Calculated properties

CrNiTe2 [P-3m1], +3% [11-20] uniaxial strain / PBE / volume 21 Å³ per atom
Ti4WCN4 [Imm2] / SevenNet-0 (machine-learned potential) (remark: without LO-TO splitting) / top optical phonon 540 cm⁻¹
Ag3Cu9Sn4 [Pm], +3% uniaxial strain along [001] / PBE / longest distance from Sn to its first shell of neighbours 3.156 Å / mean transverse strain -0.992 %
BaBi2Pd2 [P4/mmm] / LDA / density of states within about 0.2 eV of the Fermi level 0.527 states/eV per atom
ordered Mg0.25Cd0.5Zn0.25O [P3m1], (11-20) biaxial strain, ε = -1% / AM05 / hole mass (harmonic mean over directions) 0.336 m_e
CuF4Sb [Cmmm], under 6 GPa / PET-MAD-S 1.6 (machine-learned potential) / volume 14 Å³ per atom
MgO2Pb [P4mm] / rev-vdW-DF2 / volume 18 Å³ per atom
OSn, two-dimensional crystal, both in-plane lattice constants changed by +2.4% / WC / ionization potential 5.2 eV
Hf2TiVO8 [Cm], -2.25% uniaxial strain along [001], other dimensions held / r2SCAN / net moment 0.1 μB per atom
LuO4Ta [P-4m2] / AM05 / volume 11 Å³ per atom [experimental value: LuO4Ta (P2/c): volume 11.92 Å³/atom (diffraction)]
CsCu2I3 [Cmcm], (010) biaxial strain, ε = +1.5% / PBEsol / mean electron mass 0.25 electron masses
HfN4Si2 [Cc] / PBE / energy of formation -1.1 eV per atom
CoHSe2 [Cmcm] / PET-OMat-S (machine-learned potential) (remark: without LO-TO splitting) / top optical phonon 990 cm⁻¹
tetragonal Si2Sr, +2.4% [001] uniaxial strain / r2SCAN / lattice constant a 4.423 Å / lattice constant c 14.15 Å / density 3.451 g/cm³ / mean distance to the nearest neighbour 2.640 Å / shortest distance from Si to its first shell of neighbours 2.340 Å / longest distance from Si to its first shell of neighbours 2.515 Å [experimental value: Si2Sr (α-ThSi2 type, I41/amd): a = 4.438, c = 13.83 Å (high-pressure high-temperature synthesised form, X-ray diffraction), density 3.51 g/cm³ (high-pressure high-temperature synthesised form, X-ray diffraction)]
Fe3Li [Pm-3m] / WC / net moment 1.4 μB per atom
SiC [P3m1], +2.4% biaxial strain in the (10-10) plane / EDIP (force field) / volume 11 Å³ per atom [experimental value: unstrained SiC (R3m): volume 10.35 Å³/atom (diffraction)]
PdSe [Fm-3m] / PBE / density of states within about 0.2 eV of the Fermi level 0.560 states/eV per atom / mean Fermi velocity 9.539 10⁵ m/s
Ag3Sn [P-6m2], at 2.5 GPa / PBE+D3 / density of states within about 0.2 eV of the Fermi level 0.265 states/eV per atom / mean Fermi velocity 12.76 10⁵ m/s
MoRu3 [P3m1], +3% [0001] uniaxial strain / r2SCAN / energy relative to the unstrained cell 19.39 meV/atom / uniaxial stress, positive in tension 14.46 GPa / density of states within about 0.4 eV of the Fermi level 0.902 states/eV per atom
fluorite-type CoSi2 [Fm-3m] / PET-MAD-S 1.6 (machine-learned potential) / bulk modulus 165 GPa [experimental value: CoSi2 (Fm-3m): bulk modulus 158 GPa (298 K, 660 A film on Si(100), from fitted C11 and C12, Brillouin scattering)]
ordered TiNCl0.5Br0.5 [Pmm2], (001) biaxial strain, ε = -0.75% / MACE-MPA-0+D3(BJ) (machine-learned potential) (remark: without LO-TO splitting) / top optical phonon 608 cm⁻¹
ordered ZnS0.25Se0.75 [Cm], Cm chemical order, 46% hetero-pairs / PBEsol (remark: doubtful: it relaxed to a cell whose proportions differ from the given one's by over 8%) / energy relative to the Cm order with 42% unlike pairs -0.721 meV/atom
Si4TiV2W [Pmm2], (100) biaxial strain, ε = -1.5% / WC / density of states within about 0.2 eV of the Fermi level 0.469 states/eV per atom
rock-salt ZrN [Fm-3m], -0.75% uniaxial strain along [001] / optB88-vdW / volume 12 Å³ per atom [experimental value: unstrained ZrN (Fm-3m): volume 11.99 Å³/atom (diffraction)]
tetragonal BiBrO [P4/nmm], (001) biaxial strain, ε = +0.8% / HSE06@PBE / calculated band gap 3.0 eV [experimental value: unstrained BiBrO (P4/nmm): band gap 2.87 eV]
B19 PdTi, +3% [010] uniaxial strain / PET-MAD-S 1.6 (machine-learned potential) / lowest optical phonon at the zone centre (negative if imaginary) 80.82 cm⁻¹
ordered Si2.5Ge0.5N4 [Pm], +3% uniaxial deformation along [100], cell otherwise fixed / PBEsol / uniaxial stress, positive in tension 10.77 GPa
ordered Cd1.5Zn1.5CTe [Cmm2], (001) biaxial strain, ε = +3.6% / PBEsol (remark: doubtful) / density of states within about 0.2 eV of the Fermi level 0.222 states/eV per atom
Mg4Si3Sr [P4/mmm] / PBEsol / density of states within about 0.2 eV of the Fermi level 0.207 states/eV per atom
Ge3S2Se [I4/mmm] / SevenNet-0 (machine-learned potential) / volume 21 Å³ per atom
Na2Mn3RuO8 [P63mc] / PBE+U / volume 12 Å³ per atom
YSc2N3 [P-3m1], +1.6% uniaxial strain along [1-100] / r2SCAN / volume 13 Å³ per atom